SrNiAu$_{2}$As (space group P4/nmm) | DFT-PBE | V/N 21 Å^3/atom
Ba$_{3}$In$_{2}$O$_{6}$ (space group I4/mmm), [001] axis strained uniaxially by +2.4% | DFT-PBE | V/N 18 Å^3/atom [experiment: unstrained Ba3In2O6 (I4/mmm): volume = 17.29 Å³/atom (diffraction)]
TiTaAl$_{6}$ (space group Cmmm), (001) biaxial strain, ε = +1.5% | PET-MAD-S 1.6 (machine-learned potential) | V/N 16 Å^3/atom
CoNiSi$_{4}$ (space group P4/mmm) | CHGNet 0.3.0 (machine-learned potential) | V/N 13 Å^3/atom
4H-Au (space group P63/mmc) | MACE-MPA-0 (machine-learned potential) | V/N 18 Å^3/atom [experiment: Au (Fm-3m): volume = 16.96 Å³/atom (diffraction)]
In3GaN4 (space group Pm) | DFT-PBEsol | V/N 14 Å^3/atom
Sr$_{2}$RuFeO$_{6}$ (space group P4/mmm) | DFT-PBEsol | V/N 11 Å^3/atom
Ti3Ni3GeSi2 (space group P-62m) | DFT-PBEsol | V/N 13 Å^3/atom
Co$_{6}$ZnGeC$_{2}$ (space group P4/mmm), (001) biaxial strain, ε = -0.8% | DFT-r2SCAN | V/N 10 Å^3/atom
GeBi2S2Te2 (space group Imm2) | DFT-PBE | V/N 31 Å^3/atom
TiSnS$_{4}$ (space group Pc) | DFT-PBEsol | V/N 19 Å^3/atom
Ni2AuSn (space group Cmcm), +2.4% uniaxial strain along [100] | DFT-PBEsol | V/N 14 Å^3/atom
Cd4S2SeTe (space group Pm), at 1 GPa | DFT-PBEsol | V/N 27 Å^3/atom
NaLaSi$_{4}$ (space group Pmmm) | DFT-PBEsol | V/N 21 Å^3/atom
InC (space group Fm-3m) | DFT-PBE | V/N 14 Å^3/atom
D022 MoAl$_{3}$ | RPBE | V/N 15 Å^3/atom [experiment: MoAl3 (Cm): volume = 15.11 Å³/atom (diffraction)]